First-principles data

Task: estimate the PBEsol result for SnTi2Pb3O9 (No. 99) ((001) biaxial strain, ε = -1.6%).
Answer: atomic volume 13.2 Å^3/atom

Measurements on Sr2NiMoO6 (I4/m) find an ordered moment of 1.88 μB (for Ni, 20 K, neutron powder diffraction).
Q: What does PBEsol give for Sr2NiMoO6 (Fm-3m)?
A: The highest spin moment of any atom is 1.573 μ_B.

Q: What does PBE give for Fe3MoLi4P4 (No. 38) (-3% biaxial (100) strain at constant perpendicular cell length) (remark: doubtful)?
A: The energy difference ΔE with respect to the unstrained lattice is 15.54 meV atom⁻¹.

Task: estimate the LDA result for PdN6H12O4 (No. 12) (remark: doubtful: the gap is so narrow that the bands may be crossed or inverted).
Answer: computed energy band gap 0.04 eV

Q: What does HSEsol give for TiSiO4 (Cmmm)?
A: The computed energy band gap is 2.54 eV.

Task: estimate the TPSS result for cubic ZrCaO3 (remark: doubtful).
Answer: harmonic average of the effective mass of holes over crystal directions 1.282 m_0

Task: estimate the PBEsol result for Ti4CN3 (No. 221) (at 7.5 GPa).
Answer: cell length a 4.191 Å, theoretical density 5.540 g cm⁻³, nearest-neighbor distance averaged over all atoms 2.095 Å, d_min(C–first shell) 2.095 Å, maximum first-shell C–neighbour separation r_max 2.095 Å and change in cell volume -2.400 %

Task: estimate the EAM (force field) result for FeNi4 (C2/m) (+1.6% uniaxial strain along [100]).
Answer: atomic volume 10.7 Å^3/atom